Simulation summary

magnesium bromide (R3̄m, #166) | PBE+D3(BJ) | K_0 20 GPa
In₂AlAs₃ (I4̄m2, #119) | PBE+D3(BJ) | K_0 59 GPa
calcite-type manganese carbonate | PBE+U | K_0 102 GPa; vs experiment: bulk modulus 108 GPa (compression equation of state)
B2 RuAl (Pm-3m) | PET-MAD-S 1.6 (machine-learned potential) | K_0 200 GPa; vs experiment: bulk modulus 208 GPa